Calculated properties

| formula | space group | case | method | remark | result | experiment |
|---|---|---|---|---|---|---|
| Rb2PdI2Br4 | I4/mmm, tetragonal | - | hybrid DFT (HSE06) | - | calculated minimum direct band gap 1.31 eV | - |
| Sr3SnS4 | Cmc21, orthorhombic | - | hybrid DFT (HSE06) | - | calculated energy band gap 1.62 eV | - |
| KMn2PSe | I4mm, tetragonal | transition: Néel | r2SCAN+rVV10 fit to orders, mean field | - | mean-field Néel temperature T_N from energy mapping 1583 K | - |
| LaZn4 | I4/mmm, tetragonal | - | DFT (r2SCAN) | - | formation energy per atom -0.37 eV/atom | LaZn4 (Cmcm): formation enthalpy -162 kJ/mol (give or take 0.031, at 298 K, by solution calorimetry in tin) |
| CsCl-type ScRu | - | - | DFT (r2SCAN) | - | average volume per atom 16.3 Å^3/atom | volume 16.43 Å³/atom (diffraction) |
| ZnCl2 | P3121, trigonal | - | DFT (PBEsol) | - | average volume per atom 25.6 Å^3/atom | ZnCl2 (P21/c): volume 25.33 Å³/atom (diffraction) |
| NaW3O9 | P-3m1, trigonal | - | DFT (r2SCAN) | - | Fermi velocity (RMS average) 7.98 10⁵ m/s | - |
| Ho(IO3)3 | R-3 | - | hybrid DFT (HSE06) | 4f levels left out | calculated energy band gap 5.45 eV | - |
| HgPSe2S | P-1 | - | hybrid DFT (HSE06) | - | calculated minimum direct band gap 2.10 eV | - |
| CuScS2 | P21/m, monoclinic | - | DFT (r2SCAN) | - | formation energy per atom -1.44 eV/atom | - |
| NaPa2TaO8 | I-42m, tetragonal | - | r2SCAN+rVV10 | - | lowest zone-centre optical mode frequency 12 cm-1; highest Γ-point phonon frequency including LO–TO splitting 768 cm-1 | - |
| Th2AgSi3 | Imm2, orthorhombic | - | DFT (r2SCAN) | - | net spin moment 0.00 Bohr magnetons per atom | - |
| WCI2 | Imm2, orthorhombic | - | r2SCAN+rVV10 | - | average volume per atom 26.1 Å^3/atom | - |
| BiCdO2I | I4mm | - | hybrid DFT (HSE06) | - | calculated minimum direct band gap 2.75 eV | BiCdO2I (alloy, I4/mmm): band gap 2.52 eV (nanostructure, optical absorption edge) |
| Ba3Sr2Ge3 | Ima2 | - | DFT (PBE) | - | formation energy per atom -0.52 eV/atom | - |
| MoTc | Pm-3m, cubic | - | a learned potential, harmonic, on a structure that the potential relaxed and DFT didn't | - | MLIP-predicted lowest ω_opt(Γ) (< 0 if imaginary) -65 cm-1; MLIP highest zone-center phonon frequency without the non-analytical correction -65 cm-1; lowest cell-doubling zone-boundary phonon frequency (MLIP, imaginary modes shown as negative) 103 cm-1; largest imaginary phonon frequency from a machine-learning potential (given as negative, 0 if none) -65 cm-1; MLIP maximum phonon frequency 249 cm-1 | - |